Computed values

crystal  symmetry  case  experimental value  theory  result
ordered Si3.5Ge0.5C3  R3m  under 1.5 GPa  -  rev-vdW-DF2  lattice constant a 3.059 Å; lattice constant c 61.47 Å; density 3.412 g/cm³; mean distance to the nearest neighbour 1.924 Å; shortest distance from Ge to its first shell of neighbours 2.501 Å; longest distance from Ge to its first shell of neighbours 2.501 Å
BeO  P42/mnm  -2% biaxial strain in the (001) plane  unstrained BeO (beta, tetragonal, P42/mnm): density 2.69 g/cm³; unstrained BeO (β, P42/mnm): a = 4.75, c = 2.74 Å  DFT (PBEsol)  lattice constant a 4.522 Å; lattice constant c 2.720 Å; density 2.987 g/cm³; mean distance to the nearest neighbour 1.610 Å; shortest distance from O to its first shell of neighbours 1.610 Å; longest distance from O to its first shell of neighbours 1.653 Å
β-FeO4S  -  +1% [001] uniaxial strain  FeO4S (Pnma): a = 8.704, b = 6.801, c = 4.787 Å (293 K, diffraction, on the paper's own axes); unstrained FeO4S (α, CrVO4 type, Cmcm): density 3.65 g/cm³ (powder, X-ray density)  DFT (PBEsol)  lattice constant a 8.658 Å; lattice constant b 6.661 Å; lattice constant c 4.855 Å; density 3.604 g/cm³; mean distance to the nearest neighbour 1.569 Å; shortest distance from S to its first shell of neighbours 1.474 Å
AlF7MnNa2  Imma  -  -  PBE+U  lattice constant a 7.317 Å; lattice constant b 10.48 Å; lattice constant c 7.558 Å